DFT-r2SCAN run on Sc2ZnGeO6 (space group R3), neutral Zn on the Sc site (site 1 of 2), 40 atoms per supercell finished: net spin magnetisation per cell = 1 μ_B, highest spin magnetic moment among all atomic sites = 0.133 μ_B
DFT (LDA) run on NiFe (space group P-6m2) finished: net spin moment = 1.4 Bohr magnetons per atom; vs expt.: Fe0.5Ni0.5 (alloy, Fm-3m): saturation moment per atom 1.65 μB (magnetisation)
DFT-PBEsol run on ScZnAlO4 (space group R3m) finished: bulk modulus B = 168 GPa
DFT-r2SCAN run on WMoN2(100) (space group Imm2), 8.6-Å-thick slab finished: WF = 4.5 eV
DFT (LDA) run on Rb2PdC2(11-20) (space group P-3m1), 10.9-Å-thick slab finished: theoretical energy band gap = 1.1 eV; vs expt.: Rb2PdC2 (P-3m1): optical gap 2.77 eV (at the absorption edge's inflection point, at an unstated temperature, by diffuse reflectance, on a powder)
DFT-HSE06 run on SnGeO4 (space group Cmmm), neutral missing Sn atom, 24 atoms per supercell finished: theoretical energy separation between the highest filled and lowest empty states = 0.000 eV, net spin magnetisation per cell = 4 μ_B, highest spin magnetic moment among all atomic sites = 0.527 μ_B
DFT-r2SCAN run on GeSiN2O (space group P1), Sb dopant on a Ge site, 1 out of 7 finished: lattice parameter along the a axis = 2.997 angstrom, cell length b = 4.791 angstrom, unit-cell edge length c = 5.288 angstrom, average nearest-neighbor distance at the 4-coordinate dopant site = 2.043 angstrom, change in average atomic volume = 2.155 %
MACE-MPA-0 (machine-learned potential) run on IrCoGeSi(100) (space group P21), 9.2-Å-thick slab finished: surface energy γ = 1.4 J m-2
HSE06+D3(BJ) run on Sb2S3, freestanding sheet finished: theoretical energy band gap = 1.8 eV
DFT-PBE run on Sn5Ge3 (space group P-43m) finished: mass per unit volume = 5.341 g/cm^3, mean nearest-neighbour distance = 2.723 angstrom, lattice parameter along the a axis = 6.318 angstrom, average distance between Ge and its 4 nearest neighbours = 2.709 angstrom, average distance between Sn and its 4 nearest neighbours = 2.753 angstrom
DFT-PBE run on WSiC2 (space group R3m), neutral Si on the C site (4-fold site), 28 atoms per supercell finished: DOS within ~0.4 eV of EF = 0.435 states/eV per atom
DFT (LDA) run on FePd3 (space group Pmmm) finished: DOS within ~0.4 eV of EF = 0.975 states/eV per atom, spin polarization around the Fermi energy = -35.21 %, highest spin magnetic moment among all atomic sites = 3.192 μ_B; vs expt.: FePd3 (Pm-3m): ordered moment 3 μB (for Fe, neutron diffraction)
WC run on In2GaPAs2(010) (space group Cm), 8.3-Å-thick slab finished: valence band maximum below the vacuum level = 5.0 eV
DFT-PBE run on MoAl5 (space group P6322) finished: DOS within ~0.4 eV of EF = 0.191 states/eV per atom
DFT-r2SCAN run on alpha-WO3 (space group P4/ncc), N dopant on an O site (next to 1 W), doped with 4.17% nitrogen finished: average distance from the dopant atom to the nearest neighboring atom = 1.800 angstrom
r²SCAN+D3(BJ) run on rhombohedral MoS2, freestanding sheet, 3-layer slab (remark: doubtful) finished: valence band maximum below the vacuum level = 5.4 eV; vs expt.: MoS2 (2H monolayer, P63/mmc): ionisation energy 6.02 eV (monolayer, UPS)
DFT-PBEsol run on ScInN2 (space group R-3m), neutral missing N atom, 28 atoms per supercell (remark: doubtful) finished: net spin magnetisation per cell = 0.246 μ_B, highest spin magnetic moment among all atomic sites = 0.016 μ_B
DFT-PBEsol run on wurtzite GaAs (space group P63mc), (11-20) surface, 6.0 Å film finished: mean nearest-neighbour distance = 2.446 angstrom, film thickness measured between the outermost atomic centers = 4.456 angstrom, shortest interatomic distance d_min = 2.425 angstrom
DFT-HSE06 run on Mg2TiGeO6 (space group R3), Hf dopant on a Ti site, 1 out of 4 finished: theoretical largest gap near EF = 5.116 eV, theoretical energy separation between the highest filled and lowest empty states = 5.116 eV
DFT-PBE run on GaAlN2 (space group P3m1), neutral N vacancy (site 4 of 6), 48-atom cell, from the pure elements finished: E_form = 3.3 eV
DFT-PBEsol run on GeSb2SeTe3, neutral Te on the Se site in a sheet, 28 atoms per supercell (remark: doubtful) finished: valence band maximum below the vacuum level = 4.4 eV
DFT-r2SCAN run on anhydrite (CaSO4) (space group Cmcm), neutral missing O atom (site 1 of 2), vs. pure elements, 48 atoms/cell finished: E_form = 3.2 eV
DFT-r2SCAN run on InGa2Al3P6 (space group Cm) (remark: doubtful: it includes the strain energy of another functional's geometry) finished: ΔEf = -0.6 eV per atom
DFT-PBEsol run on VNbC2 (space group R-3m) (remark: doubtful: it includes the strain energy of another functional's geometry) finished: ΔEf = -0.6 eV per atom